Simulation summary

According to DFT-PBE, Lu2Fe17C3 (space group R-3m) has a cell parameter a of 8.545 angstrom and a lattice constant c of 12.50 angstrom.
Experimentally, RuSi (P213) has a band gap of 0.31 eV (activated resistivity). At the GW (G₀W₀@PBE) level, FeSi-type ruthenium monosilicide (space group P2_13, No. 198) (remark: doubtful: the step to a band edge, which was taken from another method's bands, may not hold here) shows a theoretical band-gap energy of 0.31 eV.
According to WC, Cr2HfTiN4 (space group P2/m) (+1.2% shear strain between [100] and [010]) has a density of states within about 0.2 eV of the Fermi energy of 0.257 states/eV per atom, a spin polarisation in the vicinity of the Fermi level of -68.45 % and a max. atomic spin moment m_s of 2.178 μ_B.
According to WC+SOC, hcp zinc has an avg. Fermi velocity v_F of 14.57 10⁵ m/s.